With revPBE0, we obtain for In₆TeSe₂S₃ (space group No. 156) (-1% uniaxial deformation along [112̄0]) (remark: doubtful) a calculated minimum direct energy gap of 1.326 eV. With HSE06, we obtain for Ge3Bi2Te6 (space group R-3m) (+5.4% shear strain between [1-100] and [0001]) a calculated minimum direct energy gap of 1.012 eV. As measured, unstrained Ge3Bi2Te6 (R-3m) has a band gap of 0.24 eV (0 K, intrinsic conductivity against temperature). Calculations on AgScSe₂ (space group No. 113) (at the lattice parameters of TmAgSe₂) with PBEsol yield a calculated minimum direct energy gap of 0.629 eV. With GW (G0W0@HSE06), we obtain for Zn₅MgS₄Se₂ (space group No. 156) (at a pressure of 2 GPa) a calculated minimum direct energy gap of 3.385 eV. With GAM, we obtain for Hg₂GeTe₄ (space group No. 82) a calculated minimum direct energy gap of 0.166 eV. Experimentally, it has a band gap of 0.4 eV (polycrystal, Goldsmid-Sharp estimate from the measured Seebeck maximum). Calculations on Al₄In₂AsPSb₄ (space group No. 8) (applied [001]–[010] shear of +2.25%) with HSE06 yield a calculated minimum direct energy gap of 0.257 eV. With HSE06, we obtain for Mg₂Cd₅Te₇ (space group No. 160) a calculated minimum direct energy gap of 1.857 eV. With DD-PBE0, we obtain for AsNO₂F₆ (space group No. 12) (at a pressure of 1 GPa) a calculated minimum direct energy gap of 9.868 eV. Calculations on Zn₅Hg₃S₆Te₂ (space group No. 156) (+1% uniaxial deformation along [0001]) with HSE06 yield a calculated minimum direct energy gap of 0.534 eV, an E_strain of 0.700 meV atom⁻¹ and a σ (uniaxial, tension positive) of 0.938 GPa. Calculations on CdZnMg₂O₄ (space group No. 12) with HSE06 yield a calculated minimum direct energy gap of 3.900 eV and a median of the optical transition energies of 10.77 eV. Calculations on Ga₃In₅Te₄Se₄ (space group No. 156) (at a pressure of 2 GPa) with HSE06+D3 yield a calculated minimum direct energy gap of 0.667 eV. With HSE06, we obtain for Hg₄BeSe₅ (space group No. 82) (-1.6% (100) biaxial strain) a calculated minimum direct energy gap of 0.574 eV. Calculations on spinel Ga₂ZnO₄ (space group No. 227) with PBEsol+U yield a calculated minimum direct energy gap of 2.805 eV. Calculations on Mn₂MgO₈ (space group No. 164) with PBEsol yield a calculated minimum direct energy gap of 1.781 eV. Calculations on CSe₂ (space group No. 136) (at a pressure of 1 GPa) with rVV10 yield a calculated minimum direct energy gap of 1.734 eV. With DSH, we obtain for SrB₂S₄ (space group No. 148) (+2% (0001) biaxial strain) a calculated minimum direct energy gap of 4.873 eV. With HSE12s, we obtain for AlB₄N₅ (space group No. 44) a calculated minimum direct energy gap of 4.899 eV and a median of the optical transition energies of 13.07 eV. With evGW0@PBEsol, we obtain for BiNa₂SbO₄ (space group No. 5) a calculated minimum direct energy gap of 2.267 eV. With TASK, we obtain for La₂O₃ (space group No. 62) a calculated minimum direct energy gap of 4.011 eV. As measured, La2O3 (C-form, Ia-3) has an optical gap of 5.6 eV (film, onset of strong absorption, UV absorption edge). With rSCAN, we obtain for Pb₄SnS₂Te₃ (space group No. 107) (+0.8% (001) biaxial strain) a calculated minimum direct energy gap of 0.295 eV. Calculations on V₂HfTe₄ (space group No. 8) with HSE06 yield a calculated minimum direct energy gap of 0.509 eV and a maximum atom-resolved spin moment of 2.560 μ_B. With r2SCAN, we obtain for delafossite YCuO2 (space group R-3m) (+2% biaxial strain in the (0001) plane) a calculated minimum direct energy gap of 2.937 eV. Calculations on α-nitrogen (N) (-1.2% uniaxial deformation along [110]) with rev-vdW-DF2 yield a calculated minimum direct energy gap of 7.098 eV. Experimentally, N2 (Pa-3) has an optical gap of 8.5 eV (film, 6 K, VUV absorption). Calculations on BiLaSrBaO₆ (space group No. 8) with evGW0@r²SCAN yield a calculated minimum direct energy gap of 4.360 eV and a median of the optical transition energies of 9.930 eV. With rVV10, we obtain for C₆H₁₂Te₂ (space group No. 2) a calculated minimum direct energy gap of 1.145 eV. Calculations on HgCd₂MgTe₄ (space group No. 156) with HSE06 yield a calculated minimum direct energy gap of 1.190 eV, an arithmetic mean of the Voigt and Reuss shear moduli of 14.29 GPa, a Young's modulus E in the Hill approximation of 38.22 GPa, a C11 of 59.80 GPa, a C12 of 32.18 GPa and a C13 of 25.29 GPa. With HSE06, we obtain for NaIn2Br3 (space group Immm) a calculated minimum direct energy gap of 2.534 eV. Calculations on YSiNO2 (space group Imma) with PBE0 yield a calculated minimum direct energy gap of 4.529 eV. Calculations on CS₁₄ (space group No. 166) (at a pressure of 1.5 GPa) with DD-r²SCANH yield a calculated minimum direct energy gap of 3.944 eV. Calculations on Ga₇InTe₂Se₆ (space group No. 156) with HSE06+D3(BJ) yield a calculated minimum direct energy gap of 0.763 eV. With HSE06, we obtain for LaTaO4 (space group I41/a) (at 5 GPa) a calculated minimum direct energy gap of 6.483 eV. Calculations on VInO₄ (space group No. 88) (applied [100]–[001] shear of +1.5%) with B1WC yield a calculated minimum direct energy gap of 3.194 eV.